DFT results

crystal & functional & electronic DOS in a window of about ±0.4 eV centered on the Fermi energy [states/eV per atom] & spin polarization near the Fermi level [%] & maximum local spin moment [μ_B] & observed \\
\hline
zircon-type NdCrO$_4$ & PBEsol+U & 0.386 & 100 & 2.848 & ordered moment 0.66 μB (for Cr, 2 K, powder neutron diffraction) \\